Computed values

DFT (r2SCAN) gives CoNi₉Pt₂ (P4/mmm) a volume of 11.5 Å³/atom.

r2SCAN+rVV10 predicts that Zr₂SeS₃ (Pmn2₁) has an effective hole mass along the crystallographic c axis of 0.50 mₑ, a hole effective mass along the a axis of 0.69 mₑ and a hole effective mass along [010] of 1.3 mₑ.

DFT (r2SCAN) predicts that La₄Cu₃O₄Se₄ (I4̄2m) has an ε2 at 3 eV excluding the intraband (Drude) term of 0.93 and an ε2 at 5 eV excluding the intraband (Drude) term of 3.6.

DFT (r2SCAN) gives WMoCo (Fddd) a principal EFG component Vzz at the Co site of 1.40 ×10²¹ V/m², an electric field gradient asymmetry η at the cobalt nucleus of 0.69, an absolute value of the nuclear quadrupole coupling constant of cobalt of 14.2 MHz and a highest Co NQR frequency of 2.89 MHz.

DFT (r2SCAN) gives Ca₂Ni₄As₃P (P4̄m2) a density of states at the Fermi level of 0.60 per eV per atom.

r2SCAN+rVV10 gives C12H21NO2 (Cc) a density-of-states mass of conduction electrons of 2.9 mₑ, a Nc at room temperature of 1.3e+20 per cm³, a CB1–CB2 separation of 0.13 eV, a hole effective mass mp* of 8.6 mₑ, a mdh* of 10 mₑ and an effective valence band density of states (300 K) of 8e+20 per cm³.

DFT (r2SCAN) predicts that monoclinic Bi₄Ti₃O₁₂ has an electron effective mass m* of 1.50 mₑ.

r2SCAN+rVV10 predicts that Cs₂PdBi₂ (Cmcm) has a splitting of the top two valence bands of 0.00 eV.

r2SCAN+rVV10 gives Pb₃Te₂Cl₂ (C2/m) a formation energy from the elements of -0.83 eV atom⁻¹.

r2SCAN+rVV10 gives C4H12Cl3CuN2 (C2/c) a mean Bader charge on nitrogen atoms of -1.11 e, a mean Bader charge on hydrogen atoms of 0.23 e, a mean Bader charge on copper atoms of 0.57 e, a mean Bader charge on carbon atoms of 0.27 e and a mean Bader charge on chlorine atoms of -0.72 e.

DFT (r2SCAN) gives Pd₄Au₃Sb₂ (C2/m) a color coordinate L* of 80, a CIELAB a* of 0.00, a yellowness (b*) of 6 and a C* (CIELAB color) of 6.

DFT (r2SCAN) predicts that the 121Sb Mössbauer parameters of LiWSbO₆ (Pbcn) has a Sb Mössbauer isomer shift with respect to InSb of 8.16 mm/s, a Sb quadrupole coupling constant of -2.43 mm/s, a principal EFG component Vzz at the Sb site of 5.54 ×10²¹ V/m² and an electric field gradient asymmetry η at the antimony nucleus of 0.87.

r2SCAN+U predicts that CuNi2F6 (C2/m) has a net magnetization of 0.19 T.

DFT (r2SCAN) predicts that Ni₂Rh₄Zn (C2/m) has a net spin moment of 0.52 μ_B/atom.

DFT (r2SCAN) predicts that V5Mo2Al2 (P-1) has a 11 component of the elastic stiffness tensor in Voigt notation of 282 GPa, a 12 component of the elastic stiffness tensor in Voigt notation of 130 GPa, a 13 component of the elastic stiffness tensor in Voigt notation of 92.1 GPa, a 22 component of the elastic stiffness tensor in Voigt notation of 275 GPa, a 23 component of the elastic stiffness tensor in Voigt notation of 131 GPa and a 33 component of the elastic stiffness tensor in Voigt notation of 231 GPa.

DFT (r2SCAN) predicts that Ti3Al (P63/mmc) has a G of 65.3 GPa, a Young's modulus E of 166 GPa, a Poisson's ratio (μ) of 0.27, a ρ of 4.28 g/cm3, a bulk modulus under hydrostatic loading of 121 GPa and an elastic anisotropy index Aᵁ of 0.16. When it is measured, the shear modulus is 59 GPa, the Young's modulus is 145 GPa (polycrystal, 298 K, stoichiometric binary), the Poisson's ratio is 0.31 (polycrystal, 298 K), the density is 4.2 g/cm³ and the bulk modulus is 113 GPa.